First-principles data

r2SCAN+rVV10 predicts that a germanium dopant on a boron site (site 2 of 2) in NiB4O7 in Cmcm (12.5% Ge) has a net spin moment of the cell of 3 μB and a largest spin moment on one atom of 1.409 μB.
DFT-HSE06 predicts that RbCO in Fmmm has a calculated band gap of 3.39 eV.
PET-MAD-S 1.6 (machine-learned potential) predicts that the calcium scandium selenide CaScSe2 in P4/nmm has an elastic constant C44 of 24.92 GPa, a Poisson's ratio (Hill average) of 0.254, a longitudinal speed of sound in a polycrystal of 5.045 km/s, a transverse speed of sound in a polycrystal of 2.897 km/s and an elastic Debye temperature of 336.6 K.
DFT-r2SCAN gives an iodine dopant on a bromine site (next to 2 Th) in a sheet of strontium thorium bromide SrThBr6 (1 in 24) a substitution energy of 0.66 eV.
r2SCAN+rVV10 predicts that the (10-10) facet of Y3IrNi2Al3 intermetallic in P-62m (18.1 Å film) has a surface energy of 1.76 J/m².
r2SCAN+D3(BJ)+SOC gives a neutral missing potassium atom (site 1 of 2) in potassium zirconium niobium oxide K3ZrNb2O9 in P-3m1 (30-atom cell, from the pure elements) a formation energy of 5.51 eV.
DFT-PBEsol gives TaNbSbO7F in Amm2 a calculated band gap of 1.37 eV.
DFT-HSE06 gives the (100) facet of Ag2Sn intermetallic in I4/mmm (5.5 Å film) (remark: doubtful: it includes the strain energy of another functional's geometry) a surface energy of 0.62 J/m².
SG4 gives an arsenic dopant on a tellurium site (site 1 of 2) in scandium indium telluride ScInTe2 in R3m (1 in 14) a density of states within about 0.4 eV of the Fermi level of 0.156 states/eV per atom.
SOGGA predicts that the (001) surface of α-GaBr2 in Pnna (15.0 Å film) has an electron affinity of 3.52 eV.
DFT-PBEsol predicts that S substituting for O (site 1 of 7) in PbFe2P4O14 in P-1 (1 in 28) (remark: not the ground state) has a net spin moment of the cell of 20 μB and a largest spin moment on one atom of 3.950 μB.
DFT-r2SCAN gives a two-dimensional crystal of tin selenide SnSe in P2_1/m (2 layers) (remark: doubtful: the cells may differ in a second way, such as a distortion that only some of them made, so their differences needn't come from the stated change) an electron affinity of 3.44 eV. Experimentally, SnSe (orthorhombic (GeS-type, Pnma)) has an electron affinity of 4.03 eV ((100) face, photoemission plus optical absorption).